formula; symmetry; theory; result; experiment
Zn2MoO4(TeO3); P2_1, no. 4; DFT (r2SCAN); V/N 14.2 Å³/atom; volume 14.14 Å³/atom (293 K, diffraction)
RbNbB2O6; Cc, no. 9; DFT (r2SCAN); "hydrostatic charge constant (dh) 9.3 pC/N; max. piezoelectric shear coefficient d_shear 23.1 pC/N; maximum thickness-shear electromechanical coupling coefficient k² 19.2 %"; -
LaRu6Pd2Ga8; I4/mmm, no. 139; PBEsol, Reuss's bound at 300 K; Reuss-averaged bulk modulus at 300 K (PBEsol) 161.1 GPa; -
Rb2KH2(BH4); P3m1, no. 156; evGW0; computed electronic band gap 6.41 eV; -